We ran r2SCAN+D4 on MgCd4O5 (space group I-4) (-2.25% uniaxial strain along [001], other dimensions held) and found that its energy relative to the unstrained cell is 3.074 meV/atom and its uniaxial stress, positive in tension is -2.905 GPa.

We ran hybrid DFT (HSE06) on PtTa<sub>5</sub> (space group Cmmm) (lattice parameters set to V<sub>5</sub>Pt values) and found that its calculated band gap is 0.00 eV.

We ran vdW-DF-cx on Cu<sub>2</sub>S<sub>2</sub>SiTe<sub>2</sub>Zn (space group C2) and found that its hole mass (harmonic mean over directions) is 0.439 m_e.

We ran DFT (r2SCAN) on LiHfRhSi (space group F-43m) and found that its volume is 14.3 Å³/atom.

We ran DFT (PBEsol) on Cs3TaSe2Po2 (space group Fmm2) and found that its electron effective mass is 0.88 m_e.

When CoGaScZn (space group F-43m) is calculated with LAK, the volume is 15.0 Å³/atom.

We ran hybrid DFT (HSE06) on CdSiPBi (space group I212121) and found that its formation energy is 0.04 eV/atom.

When MgZnO2 (space group P4/nmm) is calculated with DFT (r2SCAN), the volume is 9.5 Å³/atom.

Experiment gives CaTe (Fm-3m) an optical gap of 4.1 eV. When NaCl-type CaTe is calculated with hybrid DFT (HSE06), the calculated band gap is 2.32 eV.

When GeMn<sub>2</sub>Pt (space group P4/mmm) is calculated with hybrid DFT (HSE06), the volume is 15.6 Å³/atom.

We ran DFT (PBEsol) on SiTi<sub>6</sub>Zn (space group P-6m2) and found that its elastic constant C44 is 64.54 GPa, its Poisson's ratio (Hill average) is 0.314, its longitudinal speed of sound in a polycrystal is 6.336 km/s, its transverse speed of sound in a polycrystal is 3.299 km/s and its elastic Debye temperature is 442.6 K.

We ran rMS-RPBEl on Heusler CuRh<sub>2</sub>Sn (space group Fm-3m) and found that its density of states within about 0.2 eV of the Fermi level is 0.400 states/eV per atom and its mean Fermi velocity is 5.167 10⁵ m/s.

We ran DFT (PBEsol) on TaTi2InB (space group P4/mmm) (remark: without LO-TO splitting) and found that its highest zone-center phonon is 723 cm-1.

When C<sub>2</sub>Eu (space group I4/mmm) (ε<sub>biax</sub> = +3% in the (001) plane, all other strains zero) is calculated with DFT (PBEsol), the lowest optical phonon at the zone centre (negative if imaginary) is 203.3 cm⁻¹.

When RaCd2P2 (space group P-3m1) is calculated with PET-MAD-S 1.6 (machine-learned potential), the lowest optical phonon at the zone centre (negative if imaginary) is 53.42 cm⁻¹.

We ran hybrid DFT (HSE06) on hcp Ag (space group P63/mmc) (+1% biaxial strain in the (11-20) plane) and found that its density of states within about 0.2 eV of the Fermi level is 0.256 states/eV per atom, its mean Fermi velocity is 14.52 10⁵ m/s, its energy relative to the unstrained cell is 1.070 meV/atom and its mean in-plane stress, positive in tension is 1.072 GPa.

When BaFeO<sub>6</sub>SrTa (space group F-43m) is calculated with LDA+U (remark: not the ground state), the volume is 12.5 Å³/atom.

When rutile SnO2 (space group P42/mnm) (+1.2% uniaxial strain along [100]) is calculated with DFT (r2SCAN), the energy relative to the unstrained cell is 0.697 meV/atom and the uniaxial stress, positive in tension is 1.549 GPa.

When RbHS (space group P21/m) (+1.5% biaxial strain in the (010) plane) is calculated with SOGGA11, the mean electronic relative permittivity is 2.521 and the long-wavelength refractive index (mean over directions) is 1.588.

We ran SCAN+rVV10 on CNbRuV (space group P-6m2) and found that its density of states within about 0.2 eV of the Fermi level is 0.647 states/eV per atom.

Experiment gives unstrained AlAs (zincblende, F-43m) a smallest direct gap of 3.03 eV (300 K, excitonic gap, high impurity content, photoluminescence). We ran evGW0@r2SCAN on zinc-blende AlAs (space group F-43m) (+0.75% biaxial strain in the (110) plane) and found that its calculated smallest direct gap is 3.160 eV.

When AlSiTe<sub>3</sub> (space group C2/m) (under biaxial strain of +1.5% in the (001) plane) is calculated with GW (G₀W₀@HSE06), the calculated smallest direct gap is 2.036 eV.

We ran AM05 on Ag<sub>2</sub>Cl<sub>6</sub>Zr (space group R-3) and found that its formation energy is -1.13 eV/atom.

We ran LAK on Cu<sub>3</sub>N (space group Pm-3m) (under biaxial strain of +0.75% in the (001) plane) and found that its energy relative to the unstrained cell is 0.772 meV/atom and its mean in-plane stress, positive in tension is 1.556 GPa.